DFT results

W₃S₂Se₄ (space group P3m1, no. 156) (+1.5% uniaxial strain along [11-20], other dimensions held) was studied in HSE06+D3, where its calculated smallest direct gap equals 1.138 eV, its hole mass (harmonic mean over directions) equals 0.793 m_e, its energy relative to the unstrained cell equals 2.495 meV/atom and its uniaxial stress, positive in tension equals 3.178 GPa.
C₁₄H₁₆Ag₂N₆O₈ (space group P1̄, no. 2) was studied in HSE06+D3(BJ), where its calculated smallest direct gap equals 4.319 eV.
Within r2SCAN+SOC, Y4BiS3 (space group I4/mmm) is found to have a formation energy of -1.88 eV per atom.
MgHgCdS₃ (space group P3m1, no. 156) was studied in GW (G₀W₀@PBE), where its calculated band gap equals 1.33 eV.
Cd4HgSe5 (space group I4/mmm) was studied in DFT (r2SCAN), where its volume equals 23.2 Å³ per atom.
La9Co2NiBi3 (space group P-3m1) (+2.4% uniaxial strain along [1-100]) was studied in DFT (r2SCAN), where its volume equals 30.9 Å³ per atom.
Experimentally, unstrained Mn2V2O7 (alpha, triclinic, P-1) has an ordered moment of 5.19 μB (single crystal, for Mn, 4 K, single-crystal neutron diffraction refinement). Within DFT-PBEsol, beta-Mn₂V₂O₇ (space group C2/m, no. 12) (-1.6% biaxial strain in the (001) plane) (remark: doubtful: it relaxed to a cell whose proportions differ from the given one's by over 8%) is found to have a largest spin moment on one atom of 3.805 μB, an energy relative to the unstrained cell of 2.951 meV/atom and a mean in-plane stress, positive in tension of -2.486 GPa.
Within DFT-PBEsol, ordered Ga₀.₂Al₀.₈As (space group I4̄m2, no. 119) (-1% uniaxial strain along [110]) is found to have a hole mass (harmonic mean over directions) of 0.222 m_e, an energy relative to the unstrained cell of 0.528 meV/atom and a uniaxial stress, positive in tension of -0.711 GPa.
RaSrO₄ (space group C2/m, no. 12) (at 12 GPa) was studied in hybrid DFT (HSE06), where its lattice constant a equals 6.545 Å, its lattice constant b equals 5.143 Å, its lattice constant c equals 5.142 Å, its density equals 7.247 g/cm³, its mean distance to the nearest neighbour equals 1.821 Å and its mean distance from the Ra site to its 10 nearest neighbours equals 2.648 Å.
NiZrGeAs (space group P4/nmm) was studied in PET-OMat-S (machine-learned potential), where its formation energy equals -0.69 eV per atom.
UAsTe (space group P4/nmm) was studied in MACE-MPA-0 (machine-learned potential), where its bulk modulus equals 70 GPa.
Within RPA@r2SCAN, Nb₂RhCo₃ (space group R3̄m, no. 166) is found to have a formation energy of -0.15 eV per atom.